* ordered SnS0.5Se0.5 (1 0 0) (Pmn2_1), 4.1-Å-thick slab: HSE06 calculated minimum direct band gap 1.599 eV
* Ta3CP2 (R32): PBE mixing energy relative to TaP and TaC in the P-6m2 structure 178.7 meV/atom, modulus of rigidity (Hill average) 106.3 GPa, isotropic Young's modulus in the Voigt–Reuss–Hill (VRH) scheme 274.7 GPa, maximum phonon frequency at Γ (simulation cell) 413.1 cm⁻¹
* nickeline (NiAs) (P6_3/mmc), (10-10) face, 12.7-Å-thick slab: optB88-vdW work function φ 5.1 eV
* ordered CuIn0.5Al0.5O2 (R-3m): PBEsol elastic stiffness c33 451.1 GPa, elastic stiffness c44 24.93 GPa, Poisson's ratio (Voigt–Reuss–Hill average) 0.355, longitudinal sound speed in the polycrystalline material 6.072 km s⁻¹, transverse elastic wave velocity in the polycrystal 2.878 km s⁻¹, elastic Debye temperature θD 423.9 K
* Sb2SeTe2 (Pm), nanosheet, 1-layer: HSE06@PBE calculated band-gap energy 1.1 eV [measured: bulk Sb2SeTe2 (alloy, R-3m): band gap = 0.42 eV (98 K, FTIR)]
* ordered CdSe0.5Te0.5 (11-20) (P3m1), 6.7-Å-thick slab: HSE06@PBE electron affinity (EA) 3.6 eV
* Ta2ZrC3 (10-10) (P-3m1), 8.3-Å-thick slab: WC DOS within ~0.2 eV of EF 0.337 states/eV per atom
* Rb2PdC2 (P-3m1), (11-20) surface, 10.9 Å film: LDA (remark: doubtful: it includes the strain energy of another functional's geometry) specific surface energy 0.3 J/m2
* PbMgSeTe (R3m), neutral vacant Se site, 28 atoms per supercell: HSE06 calculated largest gap near EF 1.169 eV, calculated energy gap between occupied and unoccupied states 1.169 eV
* CuAl3Sc4 (Im-3m): PW91 DOS within ~0.4 eV of EF 0.685 states/eV per atom
* TaBa2LaO6 (0 1 0) (C2/m), 12.1-Å-thick slab: PBEsol avg. NN distance rNN 2.151 angstrom, geometric slab thickness excluding atomic radii 11.29 angstrom, shortest interatomic distance 1.863 angstrom
* B1 SrSe: LDA average volume per atom 29 Å3/atom [measured: volume = 30.23 Å³/atom (diffraction)]
* B2 AlIr (1 1 0) (Pm-3m), 8.5-Å-thick slab: PBE DOS within ~0.2 eV of EF 0.417 states/eV per atom
* AlCuTi2 (Pmmm): PBE E_f -0.2 eV atom⁻¹
* Al2Ga3BP6 (Cm): PBE average volume per atom 19 Å3/atom
* 2H-NbLiS2 (11-20), 6.7-Å-thick slab: CHGNet 0.3.0 (machine-learned potential) specific surface energy 0.8 J/m2